Computed values

We ran DFT-r2SCAN on InGaZnO4 (space group R3m) (at 10 GPa) and found that its change in volume is -4.836 %.

When ZnAu3 (space group Pm-3m) is calculated with DFT-r2SCAN (remark: without LO-TO splitting), the top optical phonon is 144 cm⁻¹.

When Al2PSb (space group R3m) is calculated with DFT-PBEsol, the lowest optical phonon at the zone centre (negative if imaginary) is 40.71 cm⁻¹, the mean lattice thermal conductivity at 300 K is 18.03 W/(m K), the lattice thermal conductivity across the c axis at 300 K is 21.82 W/(m K) and the mean lattice thermal conductivity at 300 K with a single isotope of each element is 18.18 W/(m K).

We ran DFT-PBEsol on Cs3RbNa2Sb2 (cesium rubidium sodium antimonide) (space group P3m1) (remark: without LO-TO splitting) and found that its top optical phonon is 135 cm⁻¹.

We ran LAK on NiRhSi4 (space group P4/mmm) (remark: doubtful: it includes the strain energy of another functional's geometry) and found that its energy of mixing from NiSi2 and RhSi2 in the Fm-3m structure is -30.20 meV/atom.

We ran DFT-PBEsol on ZnCdGa4O8 (space group F-43m) and found that its bulk modulus is 178 GPa.

We ran DFT-r2SCAN on SrO4 (strontium superoxide) (space group P2/m) and found that its volume is 14.9 Å³ per atom.

When Cs2N3I (space group P4/mbm) is calculated with DFT-r2SCAN (remark: without LO-TO splitting), the top optical phonon is 2170 cm⁻¹.

We ran DFT-HSE06 on intermetallic Ti2ZnSn (space group I4/mmm) and found that its lowest optical phonon at the zone centre (negative if imaginary) is 155.8 cm⁻¹.

We ran DFT-r2SCAN on intermetallic LaAgBi2 (space group P4/nmm) and found that its volume is 28.6 Å³ per atom.

We ran MS0 on Al3AsSb2 (space group P3m1) ((0001)-plane biaxial strain: -1.6%) and found that its energy relative to the unstrained cell is 6.155 meV/atom and its mean in-plane stress, positive in tension is -2.284 GPa.

We ran DFT-r2SCAN on CaLaZnSbO6 (space group Cm) and found that its lowest optical phonon at the zone centre (negative if imaginary) is 83.52 cm⁻¹, its mean electronic relative permittivity is 4.210 and its long-wavelength refractive index (mean over directions) is 2.052.

When Cd5MgS4Te2 (space group P3m1) is calculated with vdW-DF3-opt1, the calculated band gap is 0.00 eV.

When In4AsPSb2 (space group I-4) is calculated with rSCAN (remark: doubtful: it includes the strain energy of another functional's geometry), the energy of formation is -0.29 eV per atom.

We ran DFT-r2SCAN on intermetallic Pt3Pd (space group I4/mmm) ((001)-plane biaxial strain: +3%) and found that its lowest optical phonon at the zone centre (negative if imaginary) is 110.5 cm⁻¹.

When LaBrI2 (space group Cmcm) ((010)-plane biaxial strain: -1.5%) is calculated with r2SCAN+D3(BJ), the energy relative to the unstrained cell is 3.692 meV/atom and the mean in-plane stress, positive in tension is -1.082 GPa.

We ran DFT (LDA) on RbNaS (space group P-6m2) and found that its calculated smallest direct gap is 1.772 eV.

We ran DFT-r2SCAN on intermetallic AgCu5 (space group P4/mmm) ([110] axis strained uniaxially by -1.5%) (remark: doubtful: the k-mesh, or the interpolation on it, may be too coarse) and found that its lattice constant a is 2.640 Å, its lattice constant c is 10.72 Å, its shortest distance from Cu to its first shell of neighbours is 2.500 Å and its mean transverse strain is 0.737 %.

When Sr4MgAsP7 (space group Cm) is calculated with DFT-HSE06 (remark: doubtful: it includes the strain energy of another functional's geometry), the energy of mixing from Sr5AsP7 and Mg5AsP7 in the Cm structure is 3.175 meV/atom.

When α-ThSi2-type lanthanum digermanide (space group I41/amd) is calculated with DFT-HSE06, the lowest optical phonon at the zone centre (negative if imaginary) is 64.27 cm⁻¹.

We ran DFT-PBEsol on Si7C (space group Pmm2) (remark: without LO-TO splitting) and found that its top optical phonon is 699 cm⁻¹.

We ran r2SCAN+D4 on rock-salt strontia (space group Fm-3m) (uniaxial ε_[111] = -2.4%, ε⊥ = 0) and found that its static permittivity is 15.6. Experimentally, unstrained SrO (Fm-3m) has a static permittivity of 13.3 (273 K, at 2 MHz).

We ran DFT (LDA) on Ga2Sc2AlN5 (space group R3m) (at 12 GPa) and found that its calculated band gap is 0.60 eV.

When MgZn2O3 (space group P3m1) (at 20 GPa) is calculated with DFT-HSE06, the calculated smallest direct gap is 3.271 eV. Measurements on MgZn2O3 (alloy, P63mc) find a band gap of 3.99 eV (film, optical transmission).

When PdNiGe (space group P4/nmm) (+1.5% uniaxial strain along [110], other dimensions held) is calculated with DFT-HSE06 (remark: without LO-TO splitting), the top optical phonon is 295 cm⁻¹.

When In2GaAl3Sb6 (indium gallium aluminum antimonide) (space group C222) is calculated with PET-MAD-S 1.6 (machine-learned potential), the lowest optical phonon at the zone centre (negative if imaginary) is 43.86 cm⁻¹, the mean lattice thermal conductivity at 300 K is 13.59 W/(m K) and the mean lattice thermal conductivity at 300 K with a single isotope of each element is 13.68 W/(m K).

We ran AM05 on intermetallic TiCrNiAl (space group F-43m) ([001] axis strained uniaxially by +1.2%) and found that its density of states within about 0.2 eV of the Fermi level is 1.477 states/eV per atom, its mean Fermi velocity is 1.242 10⁵ m/s, its spin polarisation near the Fermi level is -77.03 %, its largest spin moment on one atom is 1.014 μB, its energy relative to the unstrained cell is 0.527 meV/atom and its uniaxial stress, positive in tension is 1.113 GPa.

When Al3As2Sb (space group P3m1) ((0001)-plane biaxial strain: +1%) is calculated with RS-DDH, the calculated smallest direct gap is 1.222 eV.

When Cs2K2Cd4AsP3 (space group Cm) is calculated with DFT-r2SCAN, the mean electron mass is 0.07 electron masses.

We ran DFT (LDA) on Zn2CdHgS3Se (space group Amm2) (remark: without LO-TO splitting) and found that its top optical phonon is 321 cm⁻¹.

We ran r2SCAN+SOC on intermetallic AlSc2Zr (space group P4/mmm) (at the lattice parameters of MgSc2Zr) and found that its calculated band gap is 0.00 eV.

We ran PET-OMat-S (machine-learned potential) on La6AsP3Se2 (space group C2) (+2.4% biaxial strain in the (100) plane) and found that its volume is 28.9 Å³ per atom.